* monoclinic HfO2 (P21/c), interstitial N, net spin 1 μB at charge -2 and 0 μB at charge -3: DFT-HSE06 (remark: one charge is never the lowest (negative U); the same atoms are lower as another defect) transition level above valence band (-2/-3) 3.06 eV, transition level below conduction band (-2/-3) 2.66 eV
* the intermediate in the aqueous cleavage of the Si-O bond of Si(OH)3-OSi(OH)3 (a cluster model of SiO2) by OH⁻, 3 further explicit waters, etchant at 1 mol/L, associative path; at this point: adduct: B3LYP-D4/C-PCM Si-O distance (bond to the leaving group) 1.710 Å
* gas-phase reaction TiBr → Ti + Br: PBE0-D3(BJ) Ti-Br distance to the leaving ligand in the reactant 2.403 Å, total Wiberg-Mayer bond order to the leaving ligand 0.85, relaxed force constant of the bond that breaks 166 N/m, Bader charge on the leaving ligand in the reactant -0.70 e, electronic dissociation energy to unrelaxed fragments 410 kJ/mol
* Mo(110) (clean surface), reaction RuCp2 → C10H9Ru* + H* (by C-H scission; RuCp2 = bis(cyclopentadienyl)ruthenium), lateral cell area: 1.12 nm²: optB88-vdW//r²SCAN+rVV10 (remark: r2SCAN+rVV10 missed its lab check on barriers; crowded by its periodic images; the adsorbed molecule has a nearly broken bond) activation barrier (from the adsorbed state) 0.76 eV
* 3C-SiC (#216), Se on the C site (Se_C), [defect] = 1×10²⁰ cm⁻³, q = +2, ignoring scattering from mobile carriers: HSE06 (partly with r²SCAN force constants) + T-matrix and Boltzmann transport (remark: the same calculation in r2SCAN missed its lab check on dopants that give free carriers; the defect's scattering is probably a little low) mean phonon-defect scattering rate from the force-constant change alone (2 THz) 0.046 ns⁻¹, mean phonon-defect scattering rate from the force-constant change alone (3 THz) 0.27 ns⁻¹, mean phonon-defect scattering rate from the force-constant change alone (4 THz) 1.1 ns⁻¹, mean phonon-defect scattering rate from the force-constant change alone (6 THz) 9.9 ns⁻¹, mean phonon-defect scattering rate from the force-constant change alone (8 THz) 100 ns⁻¹, mean phonon-defect scattering rate from the force-constant change alone (12 THz) 65 ns⁻¹
* Si(nPr)Cl3 adsorbed on amorphous Si3N4 with 4.3 NH2 and 4.3 NH per nm², undissociated, 0.86 molecules/nm²: rev-vdW-DF2//r²SCAN+rVV10 (remark: not checked against measurements; one small patch, and a learned potential made the glass; the surface is metastable, as it has a lower form) adsorption energy (negative if bound) -0.63 eV
* dissociation of rearranged BFI2⁺ into BI2⁺ and F in the gas phase: ωB97M-V//ωB97X-D3(BJ) (remark: not checked against measurements) dissociation energy at 0 K 4.16 eV
* MoAl5 (P6322): DFT-r2SCAN lattice constant a 4.873 Å, lattice constant c 8.833 Å; vs experiment: a = 4.912, c = 8.86 Å (diffraction)
* Te + Xe system (two neutral atoms in free space), sign convention: + for a positive Xe end, state: lowest found: scalar-relativistic r²SCAN dipole moment (2.4 Å apart) 3.55 D, dipole moment (2.6 Å apart) 3.47 D, dipole moment (2.8 Å apart) 3.28 D, dipole moment (3 Å apart) 1.59 D, dipole moment (3.25 Å apart) 1.17 D, dipole moment (3.5 Å apart) 0.80 D
* amorphous InGaZnO4 of low density (5.53 g/cm³), O atom (bonded to 2 In and 2 Zn at 1.97 to 2.18 Å), defect-free, quenched sample 2: DFT-r2SCAN (remark: such values missed their lab check; a learned potential made the glass; the sign means little, as η is near 1) quadrupole coupling C_Q of ¹⁷O -2.73 MHz, field-gradient asymmetry η 0.98
* bare Co(0001) slab, Cl atom (in Cl4Mo; bonded to Mo, and to 3 Co of the surface) of reacted MoCl5 (split into Cl4Mo (on Co) and Cl (on Co)), at a coverage of 1.19/nm²: r²SCAN+rVV10 (remark: other products may be lower) bond length Cl-Mo 2.51 Å, shortest bond length Cl-Co (to the surface) 2.44 Å, longest bond length Cl-Co (to the surface) 2.67 Å, height above the adsorbate-free surface's top heavy atom 2.1 Å
* electron-attachment-induced cleavage of vapor-phase SnCl3Br into neutral SnCl3 and the atomic bromine anion: CCSD(T)//ωB97X-D3(BJ) (remark: not checked against measurements) thermochemical threshold energy at 0 K -0.21 eV
* surface reaction CH2CHCHCH2O* + O* ⟶ CH2CHCHCHO* + OH* on the Ru(0001) slab: r²SCAN+rVV10//rev-vdW-DF2 (remark: the same calculation in rev-vdW-DF2 missed its lab check) activation barrier from the separately adsorbed reactants 1.76 eV
* nitrogen substituting for oxygen in amorphous indium gallium zinc oxide (In:Ga:Zn = 2:2:1), O site originally coordinated by two Ga at 1.83 and 1.87 Å and one In at 2.19 Å: HISS (remark: a learned potential made the glass; not checked against measurements, and a related check on crystals missed; a single hole may be bound too weakly; one site in one model) transition level below conduction band (+1/0) 1.56 eV, transition level below conduction band (0/-1) 0.99 eV, transition level above valence band (+1/0) 1.95 eV, transition level above valence band (0/-1) 2.52 eV
* gaseous W(CO)3(N2), name: tricarbonyl(dinitrogen)tungsten: binary-encounter-Bethe (BEB) theory on Hartree-Fock orbitals with an ωB97M-V threshold (remark: not checked against measurements; its ionization threshold is unsure; Hartree-Fock's electronic state may differ from DFT's) electron-impact ionization rate coefficient (Maxwellian electrons, kT = 2 eV) 1.1e-15 m³/s, electron-impact ionization rate coefficient (Maxwellian electrons, kT = 3 eV) 5.7e-15 m³/s, electron-impact ionization rate coefficient (Maxwellian electrons, kT = 5 eV) 2.7e-14 m³/s, electron-impact ionization rate coefficient (Maxwellian electrons, kT = 10 eV) 1.2e-13 m³/s
* Ir(111), with a quarter layer of O in fcc hollows (2×2), O atom (bonded to C; one of 6 alike) of intact adsorbed dicobalt hexacarbonyl tert-butylacetylene, coverage 0.98 per nm²: r²SCAN on r²SCAN+rVV10 geometries (remark: at best metastable, as a reacted form is lower; a charge-transfer final state, so the main line may lie higher) Bader charge of O (with the core hole, counting its charge) -0.72 e, adsorbate's gain of Bader electrons with the core hole (which overstates the charge transfer) 0.83
* gaseous GaCl2(OMe), name: dichloro(methoxo)gallium: binary-encounter-Bethe (BEB) theory on Hartree-Fock orbitals with an ωB97M-V threshold (remark: not checked against measurements) peak total electron-impact ionization cross section 12.5 Å², electron energy at the peak of the ionization cross section 80 eV
* HF2⁻-induced splitting of the Ge–N bond in the oxidized germanium nitride surface model Ge(OH)3-NH2 under aqueous conditions, explicit solvation by 3 further H2O, 1 mol dm⁻³ etchant, associative mechanism as an alternative to the lowest route found: r²SCAN-D4/SMD//B3LYP-D4 (remark: this method missed its lab check) Gibbs energy barrier at 25 °C (largest rise from the reactants or any minimum reached first) 36.4 kJ/mol
* the reaction Ni(EtCp)* → Ni(cyclo[C(CHCH3)CHCHCHCH])* + H* on Al/Ni-terminated NiAl(110): RPBE//rev-vdW-DF2 activation barrier from the adsorbed reactant 1.18 eV
* 3R-MoS2 (#160), Ge on the Mo site (Ge_Mo), using elemental reference phases for the atomic chemical potentials: r²SCAN+rVV10 with HSE06 band edges (remark: not checked against measurements) formation energy with Fermi level in mid gap 5.10 eV, most stable charge with Fermi level in mid gap -1 e
* gaseous Ta(NMe2)5, name: pentakis(dimethylamido)tantalum (PDMAT): binary-encounter-Bethe (BEB) theory on Hartree-Fock orbitals with an ωB97M-V threshold (remark: not checked against measurements; Hartree-Fock's electronic state may differ from DFT's) peak total electron-impact ionization cross section 43.4 Å², electron energy at the peak of the ionization cross section 76 eV
* Si(001)-2x1:Cl, reaction SiH4(g) + Cl* → H* + SiH3Cl(g) (exchange with a surface group; the two bonds swap partners) at a surface Ge atom next to Si, 2.36 nm² slab cell: r²SCAN+rVV10 (remark: other bonds change too) zero-point correction to the activation barrier (from the adsorbed state) 0.00 eV, zero-point correction to the transition-state energy (relative to the separated reactants) 0.03 eV, zero-point correction to the reaction energy (from the separated reactants to the separated products) 0.03 eV
* a Ga vacancy near the interface of pseudomorphic Al0.5Ga0.5N on GaN(0001), 6.0 Å into the Al0.5Ga0.5N from interface 2, the N face, (000-1), of GaN against Al0.5Ga0.5N, at a site bonded to 4 N: TASK (remark: one site in one model; one charge is only metastable; the defect moves or rebonds away from this site; includes a wider rearrangement of the stack; not converged with the cell's size; the same calculation in HSE06 missed its lab check) transition level above valence band of GaN (+4/+3) -0.77 eV
* wurtzite GaN with B on 25% of the cation sites, stress-free, one quasi-random Ga36B12N48 cell, single domain: DFT (LDA) (remark: not checked against measurements) elastic constant C11 436 GPa, elastic constant C12 152 GPa, elastic constant C13 109 GPa, elastic constant C33 432 GPa, elastic constant C44 117 GPa
* H2O* → OH* + H* on Cu(111): r²SCAN+rVV10//rev-vdW-DF2 (remark: not checked against measurements) reaction energy (each species adsorbed separately) -0.28 eV
* interstitial O in amorphous Ga-Zn oxide (Ga:Zn = 2:1), at a site where it rests at charge 0 as a peroxide ion, with O bonded to Zn at 1.94 Å, Ga at 2.20 Å, and O bonded to Ga at 1.90 Å, Zn at 2.00 Å: DFT-HSE06 (remark: a learned potential made the glass; not checked against measurements, and a related check on crystals missed; one site in one model) transition level above valence band (0/-2) 1.99 eV
* CH2CO* → CHCO* + H* on Ni(111): RPBE//rev-vdW-DF2 (remark: not checked against measurements) reaction energy (each species adsorbed separately) -0.35 eV
* Na + Tc system (two neutral atoms in free space), ΔE = E_pair − ΣE_atom, lowest electronic state identified: scalar-relativistic LDA (remark: not checked against measurements) interaction energy (1.8 Å apart) 2.496 eV, interaction energy (2 Å apart) 0.548 eV, interaction energy (2.2 Å apart) -0.506 eV, interaction energy (2.4 Å apart) -1.052 eV
* pristine am-Al2O3 surface, surface Al atom (bonded to 3 O, and to O of the adsorbate; 0.2 Å below the adsorbate-free surface's top heavy atom) beside adsorbed atomic O, at a coverage of 0.90/nm²: r²SCAN ΔSCF on r²SCAN+rVV10 geometries (remark: one small patch, and a learned potential made the glass) core-level Al 2p3/2 binding-energy shift (relative to the substrate's own line) -0.15 eV, initial-state part of the Al 2p3/2 shift (relative to the substrate's own line) -0.65 eV, final-state (screening) part of the Al 2p3/2 shift (relative to the substrate's own line) 0.50 eV
* (211) twin interface in C11b WSi2: DFT-r2SCAN (remark: not checked against measurements) grain boundary energy 1.596 J/m², excess volume per area 0.22 Å
* ZrAl (Cmcm), 0.2 at.% excess Zr: r²SCAN + transition-state theory with r²SCAN vibrations (remark: this method missed its lab check on diffusion in compounds; a lower path may exist) Arrhenius activation energy at 300 °C of the net-transport (not tracer) diffusivity of whole formula units (along c) 2.60 eV, log10 of the net-transport (not tracer) diffusivity of whole formula units in cm²/s at 100 °C (along c) -38.3, log10 of the net-transport (not tracer) diffusivity of whole formula units in cm²/s at 300 °C (along c) -26.0, log10 of the net-transport (not tracer) diffusivity of whole formula units in cm²/s at 400 °C (along c) -22.6, prefactor of the net-transport (not tracer) diffusivity of whole formula units (along c) 0.0007 cm²/s, activation volume of the net-transport (not tracer) diffusivity of whole formula units (along c) 0.60 atomic volumes
* amorphous oxide of In and Zn in the atomic ratio 1:5, Zn atom (bonded to 4 O; 3.17 Å from the defect) at interstitial H (charge -1; as H on metal; nearest metals Zn at 1.6 Å, In at 2.1 Å, Zn at 2.6 Å, Zn at 3.2 Å and Zn at 3.2 Å): DFT-r2SCAN (remark: not checked against measurements; a learned potential made the glass; usually not the lowest form at this charge; without the cell's charged background, about 0.2 eV higher per unit of positive charge; with the core hole its sign may differ) initial-state Zn 1s binding-energy shift (relative to its element's mean in the defect-free film) 0.32 eV, initial-state Zn 1s binding-energy shift (relative to the same atom without the defect) -0.13 eV